First-principles data

crystal, symmetry, case, functional, remark, result, lab value
ZnAlBO4, "I-4, tetragonal", under biaxial strain of -1.6% in the (001) plane, GGA-PBEsol, -, V/N 10.0 A^3/atom, -
ordered In0.2Ga0.8P, "I-4, tetragonal", -, GGA-PBEsol, -, static relative permittivity 13.1, -
Cs2SrMg2S4, "C2/m, monoclinic", under biaxial strain of -1.6% in the (001) plane, r²SCAN, -, V/N 29.2 A^3/atom, -
BaPdF6, "Fm-3m, cubic", -, HSE, -, formation enthalpy -2.44 eV per atom, -
In2Ga2AsP2Sb, P2, -, r²SCAN, -, calculated minimum direct band gap 0.288 eV, -
ordered SrSe0.5Te0.5, "R-3m, rhombohedral", -, PET-OMAD-S (machine-learned potential), -, "elastic stiffness c44 32.01 GPa; Poisson's ratio (Hill) 0.226; polycrystalline longitudinal sound velocity 3.701 km s⁻¹; speed of sound (shear waves, polycrystal) 2.203 km s⁻¹; θ_D^el 226.9 K", -
MgSn5, "P-6m2, hexagonal", -, r²SCAN, -, density ρ 6.540 g cm⁻³; mean distance to the closest neighbouring atom 3.233 Å; cell parameter a 3.331 Å; c-axis lattice parameter 16.32 Å; mean distance between the tin site and the 12 closest atoms 3.352 Å, -
Rb2NbCl6, "Fm-3m, cubic", -, HSE, -, calculated energy gap 0.00 eV, -
InNbO4, Pnc2, "+2.4% biaxial strain in the (001) plane, other dimensions held", GGA-PBEsol, -, static relative permittivity 22.8, -
TlGaSSe, "C2/m, monoclinic", -, r2SCAN+rVV10, -, calculated energy gap 0.55 eV, -
ScOBr, "P4/nmm, tetragonal", -, AM05, -, calculated minimum direct band gap 3.558 eV, -
ordered InSe0.25S0.75, "Cm, monoclinic", under biaxial strain of -0.5% in the (100) plane, HSE06+D3(BJ), without LO-TO splitting, ω_max(Γ) 325 cm-1, -
RbLuTe2, "R-3m, rhombohedral", -, LMBJ, -, effective mass of electrons 0.53 mₑ, -
MgHgTeSe, "Cm, monoclinic", -, SevenNet-0 (machine-learned potential), -, formation enthalpy -0.62 eV per atom, -
Mo2SSe2Te, R3m, -, r2SCAN+D3(BJ)-ATM, -, V/N 21.1 A^3/atom, -
BaCa2Br6, "P-31m, trigonal", -, HSE, -, calculated energy gap 5.90 eV, -
Zn5S2Se2Te, "R3m, rhombohedral", under biaxial strain of +1.5% in the (10-10) plane, r²SCAN, -, calculated energy gap 0.59 eV, -
MgCd3Te3Se, Pm, -, DFT-LDA, -, effective mass of electrons 0.08 mₑ, -
MoSSe, "P21/m, monoclinic", constrained to the SnSSe lattice, r2SCAN+rVV10, -, lowest Γ-point phonon frequency excluding acoustic modes (imaginary reported as negative) 88.46 cm-1, -
W2MnCo3Ga2, "I4mm, tetragonal", -, GGA-PBEsol, -, formation enthalpy -0.13 eV per atom, -
La4Pt2Cu5Ag, "Fmm2, orthorhombic", -, PET-OMat-S (machine-learned potential), doubtful: the cell and its end members may not have kept one structure, ΔH_mix relative to La2PtCu3 (Pmm2) and La2PtAg3 (Pmm2) 1.682 meV atom⁻¹, -
AlB2, "P6/mmm, hexagonal", under uniaxial strain of +1% in the [0001] direction, DFT-LDA, without LO-TO splitting, ω_max(Γ) 1004 cm-1, "unstrained AlB2 (hexagonal AlB2-type, P6/mmm): highest zone-centre phonon 980 cm⁻¹ (Raman scattering)"
Ta2FeCoCu4, "Cmmm, orthorhombic", -, r²SCAN, -, formation enthalpy 0.12 eV per atom, -
PtAl, "C2/m, monoclinic", -, r²SCAN, -, formation enthalpy -1.04 eV per atom, "PtAl (P213): formation enthalpy -47.95 kcal/mol, or -1.04 eV/atom (298 K)"
IrAg2CuAl4, P3m1, "+1.6% uniaxial strain along [11-20], other dimensions held", HSE, -, density of states within about 0.2 eV of the Fermi energy 0.198 states/eV per atom; strain energy 2.603 meV atom⁻¹; applied uniaxial stress (σ > 0 for tension) 3.117 GPa, -
SrCd2PbTeSe3, "Pm, monoclinic", -, r²SCAN, -, effective mass of electrons 0.31 mₑ, -
CaRuSn, "P4/nmm, tetragonal", -, r²SCAN, -, V/N 23.7 A^3/atom, -
Ti2NbTe2, I4/mmm, -, HSE06+D3(BJ), -, formation enthalpy -0.68 eV per atom, -
Na2NiZnO4, P2/m, "+2.4% uniaxial strain along [100], other dimensions held", HSE, -, lowest Γ-point phonon frequency excluding acoustic modes (imaginary reported as negative) 106.1 cm-1, -
PbGe2F6, "C2/m, monoclinic", -, DFT-LDA, without LO-TO splitting, ω_max(Γ) 508 cm-1, -
Au2AsPS8, "C2, monoclinic", -, GGA-PBEsol, -, θ_D^el 186.8 K, -
CsRbGeBr2Cl2, "I4mm, tetragonal", -, DFT-LDA, -, K_0 24 GPa, -